Calculated properties

PBE predicts that W2CO (space group Cc) has a formation energy of -0.26 eV/atom.
SevenNet-l3i5 (machine-learned potential) predicts that RuFe2Pt (space group P4/mmm) (remark: doubtful: it relaxed to a cell whose proportions differ from the given one's by over 8%) has a formation energy of -0.07 eV/atom.
PBE predicts that YVAl6 (space group Cmcm) (Amm2 order with 100% unlike pairs) (remark: doubtful: it includes the strain energy of another functional's geometry) has a formation energy of -0.21 eV/atom.
PBE gives ScGaN2 (space group P-3m1) a formation energy of -0.93 eV/atom.
PBEsol predicts that ZrHfGe2Si2 (space group C2) has a formation energy of -0.60 eV/atom.
PBE gives hexagonal Y2F3Cl3 (space group P-6m2) (remark: doubtful: it includes the strain energy of another functional's geometry) a formation energy of -2.78 eV/atom.
r2SCAN gives hexagonal BiVS4 (space group P-6m2) (remark: doubtful: it includes the strain energy of another functional's geometry) a formation energy of -0.28 eV/atom.
PBE predicts that orthorhombic MoRe (space group Cmm2) has a formation energy of 0.12 eV/atom.
PBEsol gives orthorhombic La2In3Sn2Pb (space group Pmmm) (remark: doubtful: it includes the strain energy of another functional's geometry) a formation energy of -0.56 eV/atom.
WC gives Hg5STe4 (space group R3m) (remark: doubtful: it includes the strain energy of another functional's geometry) a formation energy of -0.09 eV/atom.
PBE predicts that cubic zirconium dialuminide (space group Fd-3m) has a formation energy of -0.54 eV/atom. In experiments on ZrAl2 (C14 Laves, MgZn2 type (hP12), P63/mmc), the formation enthalpy is -168.9 kJ/mol (298 K, solution calorimetry in liquid Al).
PBE+D3(BJ) predicts that trigonal ZrPtS2Se2 (space group P-3m1) has a formation energy of -0.95 eV/atom.
PET-OMat-S+D3(BJ) (machine-learned potential) gives cubic Cs2PbGeBr6 (space group Fm-3m) a formation energy of -1.46 eV/atom.
PBEsol predicts that orthorhombic hafnium silicate (space group Fmmm) has a formation energy of -2.92 eV/atom. When HfSiO4 (hafnon (zircon structure), I41/amd) is measured, the formation enthalpy is -2050.6 kJ/mol (298 K, drop solution calorimetry).
PBEsol gives L12 Pt3Mn (ferromagnetically ordered) a formation energy of -0.33 eV/atom.
PBE predicts that orthorhombic Al3SbP2As2 (space group Fmm2) has a formation energy of -0.25 eV/atom.
PBE predicts that orthorhombic Sr2Ca2Bi2O (space group Imm2) has a formation energy of -1.58 eV/atom.
r2SCAN gives HfNbV2S8 (space group P2/m) (remark: doubtful: it includes the strain energy of another functional's geometry) a formation energy of -1.04 eV/atom.
vdW-DF2 predicts that InAlO3 (space group R3m) has a formation energy of -2.53 eV/atom.
PBE predicts that tetragonal ordered ZnSe0.2Te0.8 (space group I-4) has a formation energy of -0.38 eV/atom.
PBE gives orthorhombic Mn2Ir5ZnP2 (space group Pbam) a formation energy of -0.22 eV/atom.
SevenNet-l3i5 (machine-learned potential) predicts that trigonal BAlAsBi (space group P3m1) has a formation energy of 0.27 eV/atom.
PBE+D3(BJ) gives monoclinic TiPt3SSe7 (space group Pm) (remark: doubtful: it relaxed to a cell whose proportions differ from the given one's by over 8%) a formation energy of -0.54 eV/atom.
PBE+D3(BJ) predicts that monoclinic Na4GeCS6 (space group Cm) (remark: doubtful: it includes the strain energy of another functional's geometry) has a formation energy of -0.70 eV/atom.